{"formula": "HfIrCu", "sg": "Cmcm", "xc": "r2SCAN", "atomic volume [Å3/atom]": 16}
{"formula": "Li2 Mg1 Se4 Si1", "sg": "Pmn21, No. 31", "xc": "r2SCAN", "atomic volume [Å3/atom]": 24}
{"formula": "ilmenite CdTiO3", "sg": "R-3", "xc": "r2SCAN", "atomic volume [Å3/atom]": 12, "measured": "volume 11.85 Å³/atom (diffraction)"}
{"formula": "Ce2Co3Ru", "sg": "R-3m", "xc": "r2SCAN", "atomic volume [Å3/atom]": 16}